First-principles data

According to r2SCAN+rVV10, Sn2SbTe (R-3m) has a B0 of 33 GPa.
At the r2SCAN+rVV10 level, InAsS4 (I-4) shows a B0 of 23 GPa.
At the r2SCAN+D4 level, anti-CdCl2-type Y2C shows a B0 of 66 GPa.
At the r²SCAN level, Y2Zr5O13 (P1) shows a B0 of 199 GPa.
According to r²SCAN, NaPt (R-3m) has a B0 of 103 GPa.
Experiment gives SrZrO3 (Pnma) a bulk modulus of 157 GPa (powder, quoted from McKnight et al. and Knight and Bull). According to r²SCAN, SrZrO3 (R-3) has a B0 of 125 GPa.
According to r2SCAN+rVV10, Tl4TiO4 (P42/n) has a B0 of 22 GPa.
According to r²SCAN, NbZnAl2 (P4/mmm) has a B0 of 135 GPa.
According to r2SCAN+rVV10, CaAl4SnSi4O16 (P-3) has a B0 of 107 GPa.
At the r²SCAN level, WRe5Ga6Si6 (Pmm2) shows a B0 of 219 GPa.
According to r2SCAN+rVV10, Zn2Pd2W3MoS16 (Cmm2) has a B0 of 17 GPa.
According to r2SCAN+rVV10, Sc3AsS3 (I4132) has a B0 of 72 GPa.
According to r2SCAN+rVV10, KThIr3Si3 (P4/nmm) has a B0 of 35 GPa.
At the r²SCAN level, ScTi2O (P4/nmm) shows a B0 of 131 GPa.
At the r²SCAN level, Co4Ni16OsPt19 (I4) shows a B0 of 231 GPa.
At the r2SCAN+rVV10 level, InGa3Sb2As2 (P21) shows a B0 of 61 GPa.
At the r2SCAN+rVV10 level, Zr2SeS3 (Imm2) shows a B0 of 46 GPa.
At the PBEsol level, TiMoN2 (Pnma) shows a B0 of 339 GPa.
According to r²SCAN, YHf2Au7 (P4/nmm) has a B0 of 147 GPa.
At the PBEsol level, Ag2ZnF4 (Pbam) shows a B0 of 74 GPa.
At the r2SCAN+rVV10 level, CsLi2TlTiO4 (P1) shows a B0 of 36 GPa.
According to r2SCAN+rVV10, Ta2MoN5 (Cmcm) has a B0 of 254 GPa.
According to r2SCAN+U, Co3Al2O6 (C2/m) has a B0 of 170 GPa.
According to r2SCAN+rVV10, Ta4HgSe2 (I4/mmm) has a B0 of 72 GPa.
According to r²SCAN, InV3O9 (C2/c) has a B0 of 33 GPa.
According to r2SCAN+D4, SbTe5 (C2) has a B0 of 17 GPa.
At the r2SCAN+rVV10 level, ZnV2Si21O48 (C2) shows a B0 of 38 GPa.
At the PBEsol level, W2Co3Ge (P63/mmc) shows a B0 of 299 GPa.
According to r²SCAN, Ac2Al9 (I4/mmm) has a B0 of 69 GPa.
At the r²SCAN level, TlGa2AlAs4 (I-4) shows a B0 of 66 GPa.
At the r2SCAN+rVV10 level, HoPSe4 (P-1) shows a B0 of 22 GPa.
According to r2SCAN+rVV10, Ga12SbAs2P9 (P31m) has a B0 of 83 GPa.